First-principles data

When Pd5InP [No. 123] is calculated with r2SCAN, the volume per atom is 15.5 Å³/atom. When BaNb2O6 (C2221) is measured, the band gap is 3.77 eV (powder, diffuse reflectance). When BaNb2O6 [No. 162] is calculated with r2SCAN, the calculated lowest direct bandgap is 4.09 eV. When Ca7TlIn2N2 [Cmmm] is calculated with r²SCAN+rVV10, the total magnetic moment per atom is 0.00 Bohr magnetons per atom. We ran r2SCAN on Ca3Mg5Pd2 [No. 127] and found that its total magnetic moment per atom is 0.00 Bohr magnetons per atom. When CaAl2ThO6 [No. 26] is calculated with r2SCAN, the energy above the lowest-energy combination of other phases is 34 meV atom⁻¹. We ran r²SCAN, at 0 K, by one route on LiBiSiO5 [No. 9] and found that its spontaneous electric polarisation (Ps) is 8.3 μC/cm². We ran isotropic Eliashberg theory in PBEsol on Cu3Au-type ZrIr3 and found that its superconducting critical temperature Tc from the isotropic Eliashberg equations is 0.3 K. We ran HSE06 on chalcopyrite-type AgFeS2 and found that its calculated lowest direct bandgap is 2.12 eV. We ran r2SCAN on CaGa2Te4 [No. 97] and found that its theoretical density is 5.16 g/cm3, its energy above the lowest-energy combination of other phases is 47 meV atom⁻¹ and its crystal binding energy relative to isolated atoms is 3.20 eV atom⁻¹. We ran HSE06 with spin-orbit coupling on Ag4PbSI4 [No. 156] and found that its HSE06-calculated overall uniaxial share of spin polarisation at the conduction band edge is 50 %, its Eg^dir − Eg (HSE06+SOC) is 0.03 eV and its ΔE_valley (VBM, HSE06) is 0.000 meV. We ran r²SCAN, of the electrons alone, at long wavelengths on KZnScTe3 [No. 65] and found that its refr. index is 2.641 and its birefringence Δn is 0.605. When PdAs2O6 [No. 162] is calculated with HSE06, the calculated E_gap is 3.46 eV. We ran rev-vdW-DF2 on Ge5Sb2Se8 [Cm] and found that its volume per atom is 24.3 Å³/atom. We ran an independent-particle absorption spectrum (r²SCAN, shifted to HSE06's gap) on ThOTe [No. 129] (remark: 0.68 eV above the gap) and found that its threshold energy hν for an absorption coefficient of 1 per micron is 1.49 eV. When Ca2Mg2ZrN4 [No. 166] is calculated with PBEsol, the electronic contribution to the dielectric constant is 7.69, the lowest optical phonon frequency at Γ is 79 cm^-1, the maximum zone-center phonon frequency with LO-TO splitting is 655 cm^-1, the static birefringence Δn(0) is 3.73 and the lowest IR-active phonon frequency is 79 cm^-1. When Ca3Rh(CN)3 [No. 176] is calculated with r2SCAN, the volume per atom is 16.1 Å³/atom. When EuSn2Cl6 [No. 189] is calculated with r²SCAN+rVV10 (remark: the magnetic order is undecided), the largest atomic magnetic moment is 6.79 Bohr magnetons, the magnetization is 0.37 T, the spin polarization ratio at the Fermi energy (absolute value) is 81 % and the E(lowest non-FM order) − E(FM) is 0.0 meV per magnetic atom. When CsGaSbBr7 [Cm] is calculated with r2SCAN, the theoretical density is 3.84 g/cm3, the energy above the lowest-energy combination of other phases is 17 meV atom⁻¹ and the crystal binding energy relative to isolated atoms is 2.65 eV atom⁻¹. When LaRuH5 [No. 71] is calculated with r2SCAN, the calculated lowest direct bandgap is 0.88 eV. We ran r²SCAN, averaged at 300 K on Tl2CuScBr6 [No. 225] and found that its direction-averaged hole mass is 1.627 m₀. When Li11V2O4F9 [R-3m] is calculated with r²SCAN+U (remark: the magnetic order is undecided), the largest atomic magnetic moment is 1.45 Bohr magnetons and the magnetization is 0.00 T. We ran PBEsol on CaLa3Si4 [No. 38] and found that its electrical resistivity at 300 K is 78.2 μΩ-cm. When Ce3Te4 [No. 220] is calculated with r2SCAN, the theoretical density is 6.81 g/cm3, the energy above the lowest-energy combination of other phases is -8 meV atom⁻¹, the crystal binding energy relative to isolated atoms is 4.77 eV atom⁻¹ and the DOS at the Fermi level is 1.20 per eV per atom. When Nb5Sb4 [No. 87] is calculated with r2SCAN, the width of the energy window where the principal components of Re ε differ in sign is 0.00 eV, the metric chroma (C*) is 2, the color coordinate L* is 75, the colour coordinate a* is 0.00, the color coordinate b* is 2 and the lowest plasma energy Ep over electric-field directions is 2.65 eV. We ran r²SCAN+rVV10 on Cs2LiRhCl6 [No. 225] and found that its heat of formation is -1.77 eV atom⁻¹. We ran r²SCAN+rVV10 on Hg2AuTaF6 [P-31m] and found that its total magnetic moment per atom is 0.00 Bohr magnetons per atom. In the lab, SrS (Fm-3m) shows a band gap of 4.1 eV. We ran HSE06 on rock-salt SrS [Fm-3m] and found that its calculated E_gap is 3.43 eV. When PdNb2Se5 [No. 12] is calculated with r²SCAN+rVV10, the volume per atom is 21.2 Å³/atom. When Cs4ThO4 [C2/m] is calculated with r2SCAN, the heat of formation is -2.02 eV atom⁻¹. We ran PBEsol on Li2Be2O3 [No. 12] and found that its electronic contribution to the dielectric constant is 2.87, its lowest optical phonon frequency at Γ is 217 cm^-1, its maximum zone-center phonon frequency with LO-TO splitting is 1047 cm^-1 and its reciprocal effective permittivity for polarons (1/ε∞ − 1/ε0) is 0.247. We ran r²SCAN+rVV10 on SbTe2 [No. 164] and found that its spin polarization P of the electric current (P < 0 for minority spin) is 0.0 %, its rms electron velocity at the Fermi level is 6.53 10⁵ m/s, its smallest unscreened plasma frequency for any polarisation direction is 4.98 eV, its resistivity–mean free path product is 14.2 10⁻¹⁶ Ω m², its best-axis resistivity scaling figure of merit ρ0 × λ is 12.9 10⁻¹⁶ Ω m² and its (ρλ)_max (worst axis) is 14.9 10⁻¹⁶ Ω m². When Mg2GaB2 [No. 194] is calculated with r²SCAN, for the best-conducting or the mean polarisation, the energy of the lowest-lying plasmon mode for the most conducting or the mean polarization is 16.57 eV.